Simulation summary

Task: estimate the rMS-RPBEl result for a neutral Li-on-Tl antisite in Na2LiTlCl6 [R3] (40-atom cell, from the pure elements) (remark: doubtful: it includes the strain energy of another functional's geometry).
Answer: defect formation energy 0.60 eV

Task: estimate the DFT-r2SCAN result for the (110) surface of CoPtNi2Al4 [P4mm] (8.1 Å film).
Answer: net moment 0.08 μB per atom

Q: What does rVV10 give for the (100) orthorhombic Ca<sub>2</sub>ZrO<sub>4</sub> surface [Pbam] (14.2 Å film)?
A: The ionization potential is 5.89 eV.

Q: What does SevenNet-l3i5 (machine-learned potential) give for cubic BaMgGe [P2<sub>1</sub>3]?
A: The volume is 34.7 Å³ per atom.
In experiments on BaMgGe (P4/nmm), the volume is 28.42 Å³/atom (diffraction).

Q: What does DFT-PBEsol give for neutral antisite silicon on the silver sublattice (site 2 of 4) in tetragonal CaAg<sub>4</sub>Al<sub>8</sub>Si [P4mm] (28-atom cell, from the pure elements)?
A: The defect formation energy is 0.25 eV.

Q: What does DFT-r2SCAN give for zinc-blende HgSe [F-43m]?
A: The volume is 29.5 Å³ per atom.
In experiments on HgSe (F-43m), the volume is 27.98 Å³/atom (diffraction).

Q: What does DFT-r2SCAN give for tin incorporated on the gallium sublattice in monoclinic Ca<sub>2</sub>Cu<sub>3</sub>Ga<sub>2</sub> [C2/m] (1 in 8)?
A: The density of states within about 0.4 eV of the Fermi level is 0.417 states/eV per atom.

Task: estimate the optB88-vdW result for the (010) orthorhombic Sr<sub>2</sub>CaGa<sub>2</sub>Ge<sub>2</sub> surface [Immm] (9.2 Å film).
Answer: work function 3.39 eV